Calculated properties

PBEsol predicts that a N substitutional on O (next to 3 Mg and 1 Zn) in ordered Mg0.4Zn0.6O in Imm2 (x_N = 10%) (remark: doubtful) has a calculated largest Eg near the Fermi energy of 1.069 eV. As measured, Mg0.4Zn0.6O (alloy, wurtzite, P63mc) has an optical gap of 4.35 eV (film, 298 K, direct-gap plot, excitonic edge, barrier layer, optical transmittance).
r²SCAN+rVV10 predicts that the (010) InAl3AsBi3 surface in Cm (slab thickness = 4.4 Å) has an ionisation energy of 4.97 eV.
PBEsol predicts that ScCrFeCoO6 in R3 has a net magnetic moment μ of 0.80 μB per atom.
PBE gives ferroelectric lithium niobate in R3c a calculated largest Eg near the Fermi energy of 3.512 eV and a calculated highest occupied to lowest unoccupied eigenvalue gap of 3.512 eV. As measured, LiNbO3 (R3c) has a band gap of 4.09 eV (UV absorption edge).
mBJ predicts that a B substitutional on C in otavite (cadmium carbonate) in R-3c (x_B = 25%) has a maximum atom-resolved spin moment of 0.327 Bohr magnetons.
PBE gives the (100) CoNiSi4 surface in C2/m (slab thickness = 12.4 Å) a DOS within ~0.2 eV of EF of 0.266 states/eV per atom.
PBE gives the (010) surface of HfTiSi2 in P21/m (7.4 Å film) an average nearest-neighbor distance ⟨dNN⟩ of 2.506 angstrom, a slab thickness d between the centres of the outermost atoms of 5.780 angstrom and a shortest interatomic distance of 2.384 angstrom.
PBE gives the (110) rock salt lead selenide surface in Fm-3m (slab thickness = 13.2 Å) an EA of 3.74 eV. Experiment gives PbSe (Fm-3m) an electron affinity of 4.2 eV.